RbAuS [Cmcm], (100) surface, 16.5 Å film by r2SCAN meta-GGA (remark: doubtful: it includes the strain energy of another functional's geometry) → surface energy γ 0.21 J m-2
RhPtO4 [Cmmm], neutral Rh vacancy, 24-atom cell, from the pure elements by DFT (PBEsol) → ΔEf 4.35 eV
InTe [C2/m], (110) surface, 16.6 Å film by r2SCAN meta-GGA → CBM depth below vacuum 5.02 eV
GeIn₂Te₄, I(Te) center (3-fold site) in a sheet, on 1 of 16 sublattice sites by r2SCAN meta-GGA → cell parameter a 4.268 angstrom, z_max − z_min of the atomic positions 10.44 angstrom, average distance from the dopant site to its 3 nearest neighbors 3.094 angstrom, areal strain based on area per atom 0.680 %
LiAgTe [F-43m], (110) surface, 6.9 Å film by DFT (PBE) → ionization energy 4.30 eV
VW3Si8 [Immm], (010) surface, 11.8 Å film by rev-vdW-DF2 (remark: doubtful: it includes the strain energy of another functional's geometry) → surface energy γ 2.67 J m-2
Si₃CGe₂ [P3m1, trigonal], Siᵢ⁰ center, supercell size: 24 atoms, reference: pure elements by DFT (PBEsol) → ΔEf 0.46 eV
WSSe [P3̄m1, trigonal] by DFT (PBE) → calculated band-gap energy 0.72 eV [measured: WSSe (P3m1): optical gap 1.89 eV (film, 1 layer, 4 K, reflectance contrast and photoluminescence)]
(001) MnFe₂Co₂ surface [C2/m, monoclinic], 13.3 Å thin film by DFT (PBEsol) → density of states within about 0.2 eV of the Fermi energy 1.076 states/eV per atom, spin polarization near the Fermi level 7.09 %, maximum site-projected spin moment 2.657 μ_B
CoC2N2S2 [C2/m], sheet, 3 layers by DFT-LDA → calculated band-gap energy 0.00 eV [measured: bulk CoC2N2S2 (C2/m): band gap 3.2 eV (powder, diffuse reflectance)]
L12-ordered Fe₃Pt by DFT (PBEsol) → cell parameter a 3.688 angstrom [measured: a = 3.72 Å]
RuVF₆Cl₂ [Fm3̄m, cubic], Ta(Ru) center, on 1 of 4 sublattice sites by DFT (PBE) (remark: doubtful: the cells may be in different spin or electronic states, so their differences needn't come from the stated change) → density of states within about 0.4 eV of the Fermi energy 1.146 states/eV per atom, cell spin magnetic moment 4.246 μ_B